Simulation summary

At the r2SCAN meta-GGA level, CuZn3InS5 [No. 20] shows a calculated E_gap of 1.32 eV. At the DFT-LDA level, ScNi3As2 [No. 12] shows a volume per atom of 13.2 Å^3/atom. At the r2SCAN meta-GGA level, W2Mn3Si [P63/mmc] shows a theoretical density of 12.23 g/cm3, a ΔE vs. competing phases of 48 meV/atom, an E_coh per atom of 5.19 eV per atom and a density of states at the Fermi energy of 0.45 per eV per atom. At the r2SCAN meta-GGA level, Y12Al3O5 [Ia-3d] (remark: the magnetic order is undecided) shows a site magnetic moment (max.) of 0.04 μB, a magnetization of 0.06 T and a magnitude of the spin polarization at the Fermi level of 26 %. According to r2SCAN, against HSE06's band edges, interstitial F in ilmenite-type ZnTiO3 [R-3] has a donor ionisation energy (EC − ED) of 2.80 eV, a defect acceptor level above the valence band edge of 1.97 eV and a distance of the deepest charge transition level from the closer band edge of 1.97 eV. According to r2SCAN+rVV10, ordered Mg0.2Zn0.8S [No. 82] has a formation energy from the elements of -1.10 eV per atom. According to r2SCAN meta-GGA, Cd31TiSe32 [Pm-3m] has a compression modulus of 69 GPa. According to r2SCAN meta-GGA, Al6C3N2 [No. 166] has a shear modulus of 119 GPa and a Young's modulus of elasticity of 292 GPa. According to OFR2, CrRh5 [No. 65] has a formation energy from the elements of -0.06 eV per atom. At the HSE06 hybrid DFT level, a neutral O-site vacancy (V_O) in La3Al5O12 garnet shows a net magnetic moment of the vacancy supercell relative to the pristine supercell of 0.00 μB. At the r2SCAN meta-GGA level, Ta3Te2 [No. 139] shows a shear modulus of 25 GPa and a Young's modulus of elasticity of 65 GPa. According to DFT (PBEsol), Zr3Zn3N [No. 227] has a magnetic moment of 0.00 μB per atom. According to HSE06 hybrid DFT, TlY(BO3)2 [No. 148] has a calculated E_gap of 4.03 eV. According to r2SCAN meta-GGA, HfTaGaC [No. 186] has a shear modulus of 120 GPa and a Young's modulus of elasticity of 295 GPa. According to r2SCAN meta-GGA, the (111) surface of NaBa16Ag7Sc8O32 [I4/mmm] has a specific surface energy of 0.89 J/m2. According to HSE06 hybrid DFT, LuZnGaO4 [R3m] has a calculated E_gap of 4.07 eV. According to r2SCAN+U, wolframite-type manganese tungstate(010) has an energy of adsorption of H2O at a metal or metalloid ion site of -0.82 eV, an energy of adsorption of NH3 at a metal or metalloid ion site of -0.98 eV and a ΔΔE_ads(H2O − NH3) at a metal/metalloid ion site of 0.16 eV. According to r2SCAN meta-GGA, Y7Ta3O18 [No. 2] has a shear modulus of 88 GPa and a Young's modulus of elasticity of 225 GPa. According to HSE06 hybrid DFT, C2O2N2Br2 [P21/c] has a calculated E_gap of 3.59 eV. At the r2SCAN, against HSE06's band edges level, Li at the Zn position (Li_Zn) in ordered Cd0.5Zn0.5S [No. 115] shows a donor ionisation energy (EC − ED) of 2.28 eV, a distance of the deepest charge transition level from the closer band edge of 0.26 eV and an EA − EV of the dopant of 0.26 eV. In experiments on TiSe2 (P-3m1), the volume is 21.60 Å³/atom (diffraction). According to vdW-DF-cx, 1T-titanium diselenide has a volume per atom of 20.9 Å^3/atom. In the lab, Al4SiC4 (P63mc) shows a band gap of 2.5 eV (hexagonal wurtzite-type Al4SiC4, phase modulated spectroscopic ellipsometry). At the G0W0 from r2SCAN level, hexagonal Al4SiC4 shows a calculated G₀W₀ quasiparticle band gap of 2.20 eV. According to r2SCANh, Li16Ta15SbO48 [No. 8] has a volume per atom of 10.1 Å^3/atom. At the r2SCAN+rVV10 level, Ag2ZnAlF7 weberite (remark: or more) shows a maximum eigenvalue of the hole effective-mass tensor of 50 mₑ.